| formula | symmetry | case | theory | V/N [Å³/atom] | expt. |
|---|---|---|---|---|---|
| Na2CO3 | C2/m | - | DFT (PBEsol) | 11.4 | volume 11.39 Å³/atom (110 K, diffraction) |
| Sc4AlN5 | C2/m | +1% (010) biaxial strain | PET-OMat-S (machine-learned potential) | 11.1 | - |